PBE+D3(BJ) gives Sn2SSe2Te [P3m1] a ρ_calc of 5.951 g/cm^3, an average nearest-neighbour interatomic distance of 2.774 Å, a unit cell dimension a of 3.826 Å, a unit-cell edge length c of 12.21 Å and an average Sn-site bond length (6 nearest neighbors) of 2.913 Å. In the lab, InSe (R3m) shows a band gap of 1.32 eV (rhombohedral, indirect). PBE+D3(BJ) gives gamma-InSe a calculated E_gap of 0.29 eV. Tersoff (force field) predicts that CSi3 [P3m1] (+0.5% strain applied along the [0001] axis) has a softest optical mode frequency at q = 0 (negative if unstable) of 201.9 1/cm. DFT-PBEsol gives NaLiAsPN4 [I-4] an atomic volume of 10.9 A^3/atom. PET-OMat-S (machine-learned potential) predicts that TiNbMo2 [C2/m] has a shear modulus (VRH average) of 42.26 GPa, a Young's modulus (Voigt–Reuss–Hill average) of 117.9 GPa, a Poisson's ratio (Voigt–Reuss–Hill average) of 0.395, an isotropic aggregate V_P of 5.391 km s⁻¹, a polycrystalline transverse sound velocity of 2.244 km s⁻¹ and a Debye characteristic temperature from elastic data of 297.2 K. Experiment gives unstrained SiC (phase not stated) an electron mass of 0.6 m_e. r²SCAN+rVV10 gives SiC [P-6m2] (+2% strain along [1-100], no Poisson relaxation) a conduction-band effective mass of 0.41 m0. DFT-PBE gives CdAl2GeO6 [R3] ([1-100], [11-20] shear strain component = +0.75%) an average nearest-neighbour interatomic distance of 1.919 Å, a d_min(Ge–first shell) of 1.899 Å and a longest Ge bond length in the first coordination shell of 2.029 Å. When ZnS (zinc blende, F-43m) is measured, the band gap is 3.68 eV (direct, bulk). PBE+D3(BJ) gives 15R-ZnS a calculated E_gap of 1.99 eV. MACE-MPA-0 (machine-learned potential) gives ordered PbHf0.5Ti0.5O3 [P4/mmm] a ΔH_f of -2.56 eV atom⁻¹. HSE06@PBE gives ordered Sn0.75Ge0.25O2 [C2/m] (biaxially strained by +3% in the (001) plane) a calculated E_gap of 2.26 eV. r²SCAN+D3(BJ) gives Sn5MgO6 [P4mm] a calculated E_gap of 0.56 eV. EAM (force field) gives CoNi2Cu [P2/m] (-1.6% uniaxial strain along [010]) an atomic volume of 11.1 A^3/atom. Measurements on unstrained InSb (F-43m) find a = 6.474 Å and a density of 5.79 g/cm³ (single crystal, 298 K). DFT-r2SCAN gives InSb (-0.5% strain applied along the [111] axis) a unit cell dimension a of 6.550 Å, a ρ_calc of 5.591 g/cm^3, an average nearest-neighbour interatomic distance of 2.833 Å, a d_min(In–first shell) of 2.833 Å, a longest In bond length in the first coordination shell of 2.838 Å and a ⟨ε_⊥⟩ of 0.133 %. In experiments on CuGaSe2 (I-42d), the formation enthalpy is -316.6 kJ/mol. DFT-PBE predicts that CuGaSe2 [P3m1] has a ΔH_f of -0.40 eV atom⁻¹. DFT-PBE gives ZnGeO2 [P4mm] (on the lattice of SnGeO2) a conduction-band effective mass of 0.61 m0. DFT-PBEsol predicts that ordered Cd0.25Zn0.75O [P1] (42% unlike-species pairs, P1 ordering) has an atomic volume of 12.9 A^3/atom. BLYP gives BiIn2GaSe6 [R3] a hole conductivity effective mass (directional harmonic mean) of 0.595 m0. DFT-PBEsol gives NiAuIn [P63/mmc] a DOS within ~0.2 eV of E_F of 0.529 states/eV per atom. TPSS predicts that C14 Laves phase NbFe2 [P63/mmc] has a DOS within ~0.4 eV of E_F of 1.279 states/eV per atom, a spin polarization near E_F of -4.24 % and a maximum local spin moment of 1.293 μB. DFT-PBE predicts that TaP [I41md] (+1.12% shear strain between [100] and [001]) has an E_strain of 0.659 meV per atom and a shearing stress (τ) of 1.196 GPa. PET-OMAD-S (machine-learned potential) predicts that B2 PtAl [Pm-3m] (biaxially strained by +1.5% in the (001) plane) (remark: without LO-TO splitting) has a top zone-centre optical mode of 237 1/cm. Experimentally, Co (cubic close-packed (fcc), nanocrystalline, Fm-3m) has an ordered moment of 1.8 μB (film, 21.6 nm, for Co, 300 K, SQUID magnetometry). DFT-PBEsol predicts that Co [Fm-3m] has a DOS within ~0.2 eV of E_F of 1.119 states/eV per atom, a Fermi velocity averaged over the Fermi surface of 3.872 10⁵ m/s, a spin polarization near E_F of -73.21 % and a maximum local spin moment of 1.731 μB. DFT-PBEsol predicts that ordered Si0.5Sn0.5 [P3m1] (biaxially strained by -2% in the (11-20) plane) has a unit cell dimension a of 4.161 Å, a unit-cell edge length c of 10.28 Å, a ρ_calc of 4.656 g/cm^3, an average nearest-neighbour interatomic distance of 2.493 Å, a d_min(Si–first shell) of 2.329 Å and a longest Si bond length in the first coordination shell of 2.573 Å. DFT-r2SCAN gives Ga3PAs2 [Imm2] (remark: without LO-TO splitting) a top zone-centre optical mode of 359 1/cm. DFT (LDA) predicts that Mg3SeTe2 [Imm2] (biaxially strained by +0.75% in the (010) plane) (remark: without LO-TO splitting) has a top zone-centre optical mode of 287 1/cm. DFT-r2SCAN gives Cs2SnGeBr3Cl3 [Pmmm] (remark: doubtful: it includes the strain energy of another functional's geometry) a ΔH_f of -1.47 eV atom⁻¹. DFT-r2SCAN predicts that ScLuAl2O6 [P21/c] has an atomic volume of 11.1 A^3/atom. Experimentally, Hf0.5Ti0.5O2 (orthorhombic, Pbcn) has an optical gap of 3.42 eV (film, as deposited, indirect allowed transition, XPS Hf:Ti 0.48:0.52, optical absorption). PBE0 predicts that ordered Hf0.5Ti0.5O2 [P-421m] has a calculated E_gap of 4.59 eV. DFT-PBEsol gives Lu3InN4 [C2/c] an E_rel (reference: C2/m ordering, 42% unlike pairs) of -0.419 meV per atom. MACE-MPA-0 (machine-learned potential) predicts that cubic CsPbF3 [Pm-3m] (-0.5% uniaxial strain along [111]) has an E_strain of 0.056 meV per atom and an applied uniaxial stress (σ > 0 for tension) of -0.154 GPa. GW (G0W0@PBE) predicts that ordered Hf0.5Zr0.5O2 [P-4m2] ((001) in-plane biaxial strain of -3%, no out-of-plane cell relaxation) has a calculated smallest valence-to-conduction band gap at the same k-point of 6.118 eV. DFT-PBE predicts that a sheet of Ga6Te3Se2S has a calculated E_gap of 1.51 eV.